{"compound": "tetragonal TlInTe2", "space_group": "I4/mcm", "system": "-3% biaxial strain in the (100) plane", "method": "PBEsol", "energy relative to the unstrained structure [meV atom⁻¹]": 10.57, "mean in-plane stress σ_∥ (positive = tensile) [GPa]": -1.826}
{"compound": "tetragonal Cs2NiBr5", "space_group": "P4/mmm", "method": "r2SCAN+rVV10", "largest local magnetic moment (spin contribution) [μB]": 0.810}
{"compound": "cubic TlCuF3", "space_group": "Pm-3m", "method": "PBEsol", "remark": "doubtful", "cell volume per atom [A^3/atom]": 13}
{"compound": "tetragonal Ir8Ni", "space_group": "I4/mmm", "method": "GFN1-xTB (tight binding)", "incompressibility [GPa]": 167}
{"compound": "monoclinic Al3BNP3", "space_group": "Cm", "method": "mBEEF", "hole effective mass (harmonic mean over directions) [m0]": 0.378, "optical transition energy (median) [eV]": 5.545}
{"compound": "Au2GeO3", "space_group": "Imm2", "method": "HSE06", "remark": "doubtful", "calculated E_g^dir [eV]": 1.259}
{"compound": "rhombohedral Ca4Ni4Si3Ge", "space_group": "R3", "system": "+4.5% biaxial strain parallel to (0001)", "method": "r2SCAN", "cell volume per atom [A^3/atom]": 20}
{"compound": "orthorhombic Al4Ru2CoCu", "space_group": "Amm2", "method": "r2SCAN", "formation enthalpy [eV per atom]": -0.6}
{"compound": "layered perovskite K2SrTa2O7", "system": "-3% uniaxial strain parallel to [110]", "method": "TASK", "calculated E_g^dir [eV]": 3.658}
{"compound": "tetragonal LuTeSe2O", "space_group": "P4/nmm", "method": "MACE-MPA-0 (machine-learned potential)", "cell volume per atom [A^3/atom]": 23}
{"compound": "triclinic C24H12Cl4N4O2S8", "space_group": "P-1", "method": "r2SCAN+D3(BJ)", "lattice parameter a [Å]": 3.683, "b-axis lattice constant [Å]": 12.08, "c lattice constant [Å]": 15.67, "D_calc [g/cm^3]": 1.909, "average nearest-neighbor distance [Å]": 1.305, "shortest O–neighbor distance in the first coordination shell [Å]": 1.254, "observed": "a = 3.757, b = 12.243, c = 15.804 Å (293.1 K, X-ray diffraction, on the paper's own axes)"}
{"compound": "MgTe", "space_group": "Fm-3m", "system": "-0.5% uniaxial strain along [001]", "method": "HSE06+BSE", "optical transition energy (median) [eV]": 4.279}
{"compound": "orthorhombic LaCe2Fe3Ge9", "space_group": "Fmm2", "system": "+1.5% (001) biaxial strain, out-of-plane dimension fixed", "method": "r2SCAN", "N(E) within ~0.4 eV of E_F [states/eV per atom]": 1.236, "energy relative to the unstrained structure [meV atom⁻¹]": 6.402, "mean in-plane stress σ_∥ (positive = tensile) [GPa]": 3.539}
{"compound": "trigonal MgAl2SnO6", "space_group": "P-3m1", "method": "LDA", "remark": "doubtful: it includes the strain energy of another functional's geometry", "formation enthalpy [eV per atom]": -2.7}
{"compound": "tetragonal PuFe2Si2", "space_group": "I4/mmm", "method": "PBEsol", "remark": "not the ground state", "cell volume per atom [A^3/atom]": 14}
{"compound": "trigonal Sn3Si4C5", "space_group": "P3m1", "system": "constrained to the Ge3Si4C5 lattice", "method": "r2SCAN", "average nearest-neighbor distance [Å]": 1.897, "first-shell ⟨d⟩ at the Sn site [Å]": 2.585}
{"compound": "tetragonal Ti2FeNi9", "space_group": "P4/mmm", "method": "r2SCAN", "N(E) within ~0.4 eV of E_F [states/eV per atom]": 0.419, "degree of spin polarisation around E_F [%]": -42.91, "largest local magnetic moment (spin contribution) [μB]": 3.336}
{"compound": "orthorhombic Sc3In2N5", "space_group": "Immm", "method": "PBEsol", "hole effective mass (harmonic mean over directions) [m0]": 0.530}
{"compound": "TiCo7", "space_group": "Fm-3m", "system": "-0.75% biaxial strain in the (001) plane", "method": "MEAM (force field)", "energy relative to the unstrained structure [meV atom⁻¹]": 0.427, "mean in-plane stress σ_∥ (positive = tensile) [GPa]": -0.824}
{"compound": "MnCo3Ga2", "space_group": "P-3m1", "system": "+1.2% uniaxial strain along [1-100]", "method": "PBEsol", "net magnetic moment μ [μB/atom]": 0.7}
{"compound": "tetragonal AgAuIn2Te4", "space_group": "I-42m", "method": "AM05", "remark": "doubtful: it includes the strain energy of another functional's geometry", "formation enthalpy [eV per atom]": -0.2}
{"compound": "orthorhombic Mg2Hg2S3Te", "space_group": "Pmmm", "method": "LDA", "N(E) within ~0.2 eV of E_F [states/eV per atom]": 0.167}
{"compound": "orthorhombic hafnium tritelluride", "space_group": "Cmcm", "method": "r2SCAN+D3(BJ)", "cell volume per atom [A^3/atom]": 29}
{"compound": "Ga3Sc5N7P", "space_group": "P3m1", "method": "SevenNet-0 (machine-learned potential)", "cell volume per atom [A^3/atom]": 14}